compound  space group  method  calculated E_gap [eV]  experiment
tetragonal LaBa2TeO6  I4/m  HSE06 hybrid DFT  0.00  -
monoclinic Ca6PN2Br3  C2/m  HSE06 hybrid DFT  3.02  -
TiNbRu2  P4/mmm  r2SCAN meta-GGA  0.00  -
triclinic C18H24F12N8NiP2  P-1  HSE06 hybrid DFT  4.28  -
rhombohedral CsAtF2  R-3m  HSE06 hybrid DFT  3.24  -
Ba8In2Sn  Immm  r2SCAN meta-GGA  0.00  -
orthorhombic AuRb3I2  Immm  r2SCAN+rVV10  3.73  -
orthorhombic WTaO4  Cmmm  HSE06 hybrid DFT  0.52  -
tetragonal PdBa4P2  I-42d  r2SCAN+rVV10  0.77  -
In2S3  Cc  HSE06 hybrid DFT  2.13  In2S3 (β, I41/amd): band gap 2.1 eV (indirect)
tetragonal ULi2NaS4  I-4m2  r2SCAN meta-GGA  1.14  -
monoclinic Sr2CoB2O6  C2/m  GW (G₀W₀@r2SCAN)  4.46  band gap 3.5 eV (powder, UV-vis diffuse reflectance)
Sr3Al3TaSi2O14  P321  GW (G₀W₀@r2SCAN)  7.53  -
CsCl-type TlLa  -  r2SCAN meta-GGA  0.00  -
Rb2CaZnAs2  Ibam  HSE06 hybrid DFT  1.53  -
monoclinic WTl2I2Cl4  C2/m  HSE06 hybrid DFT  1.15  -
monoclinic Ir5Co2La12  C2/m  r2SCAN meta-GGA  0.00  -
tetragonal In3AgP2Te2  P-4m2  HSE06 hybrid DFT  0.73  -
Na3Bi2ScSe6  C2/m  HSE06 hybrid DFT  2.19  -
monoclinic Bi5La6Te  C2/m  r2SCAN+rVV10  0.00  -
orthorhombic InLiRb2P2  Ibam  HSE06 hybrid DFT  1.94  -
YRhInGa4  P4/mmm  r2SCAN meta-GGA  0.00  -
cubic MnCdK2Cl6  Fm-3m  HSE06 hybrid DFT  3.37  -
monoclinic Cs4OCl  C2/c  HSE06 hybrid DFT  0.00  -